First-principles data

With r2SCAN, we obtain for ScHfN2 [P63/mmc] a computed band gap of 0.00 eV.
Calculations on DyVO₄ [I4₁/a] with HSE06 (remark: 4f levels left out) yield a computed band gap of 4.36 eV. In the lab, DyVO4 (I41/amd) shows a band gap of 3.72 eV (powder, diffuse reflectance).
With HSE06, we obtain for rhombohedral Sb2Te3 [R-3m] a computed band gap of 0.64 eV. In the lab, it shows a band gap of 0.3 eV (tetradymite, 298 K).
With r²SCAN+rVV10, we obtain for AgTaS₂ [P6₃mc] (remark: without spin-orbit coupling) a computed band gap of 0.00 eV.
With r²SCAN+U, we obtain for GdNi₂O₄ [Fd3̄m] a computed band gap of 0.00 eV.
With r2SCAN, we obtain for AlCrO3 [R-3] a computed band gap of 3.35 eV.
Calculations on CaBi₄S₇ [Cm] with HSE06 yield a computed band gap of 1.71 eV.
Calculations on Pb₂P₂S₆ [P2₁/c] with r²SCAN+rVV10 yield a computed band gap of 2.49 eV. In the lab, it shows a band gap of 2.46 eV (monoclinic).
With HSE06, we obtain for CaGeN₂ [I4̄2d] a computed band gap of 4.03 eV.
Calculations on Li2SnGeS4 [I-42m] with G0W0 with spin-orbit coupling yield a computed band gap of 2.58 eV.
Calculations on CaGe₃Se₄ [R3m] with DD-r²SCANH with spin-orbit coupling yield a computed band gap of 1.07 eV.
With HSE06, we obtain for DyAlO₃ [Pnma] (remark: 4f levels left out) a computed band gap of 7.45 eV.
With r²SCAN+rVV10, we obtain for Nb₃C₂ [C2/m] a computed band gap of 0.00 eV.
Calculations on orthorhombic perovskite BaHfS₃ with HSE06 yield a computed band gap of 2.04 eV.
With r²SCANh, we obtain for CaLa₂SnO₆ [R3̄] a computed band gap of 5.75 eV.
Calculations on KSn(SO₄)F [P1̄] with r²SCAN+rVV10 yield a computed band gap of 4.09 eV.
Calculations on Na₆SrBr₈ [Fm3̄m] with an optimally tuned hybrid with spin-orbit coupling yield a computed band gap of 7.38 eV.
With r2SCAN, we obtain for Sc₃SiSe₂ [C2/m] a computed band gap of 0.00 eV.
Calculations on Y4AsTe3 [Cmmm] with PBEsol yield a computed band gap of 0.00 eV.
With HSE06, we obtain for Bi12TiO20 [I23] a computed band gap of 3.53 eV. When it is measured, the band gap is 3.1 eV (sillenite, single crystal).
Calculations on Na₃Ag₃W₂O₆F₆ [R3̄] with DD-r²SCANH with spin-orbit coupling yield a computed band gap of 5.46 eV.
Calculations on K₂Te [Fm3̄m] with HSE06 yield a computed band gap of 2.92 eV.
With r2SCAN, we obtain for MgHfN₂ [I4₁/amd] a computed band gap of 1.25 eV.
With DD-r²SCANH with spin-orbit coupling, we obtain for ThZnAsN [R3̄m] a computed band gap of 1.33 eV.
With HSE06, we obtain for Ba₂InO₃I [P4/nmm] a computed band gap of 2.92 eV.
Calculations on Na₂AlSn(PO₄)₃ [Cc] with PBE0 yield a computed band gap of 6.58 eV.
With DD-RSH-CAM with spin-orbit coupling, we obtain for chalcopyrite CuBS₂ a computed band gap of 3.08 eV. As measured, CuBS2 (I-42d) has a band gap of 3.61 eV (powder, UV-Vis diffuse reflectance).
Calculations on Sc₂SnO₅ [Amm2] with DD-r²SCANH with spin-orbit coupling yield a computed band gap of 5.62 eV.
Calculations on Cu₂SBr [I4̄2d] with HSE06 yield a computed band gap of 0.00 eV.
Calculations on Mg₂Ga₄Si₅O₁₈ [Cccm] with HSE06 yield a computed band gap of 6.08 eV.
Calculations on monoclinic HfO2 [P21/c] with HSE06 yield a computed band gap of 5.72 eV. In experiments on HfO2 (P21/c), the band gap is 6.0 eV (monoclinic, approximate).
With G0W0 with spin-orbit coupling, we obtain for LuAsO₄ [I4₁/amd] a computed band gap of 7.00 eV.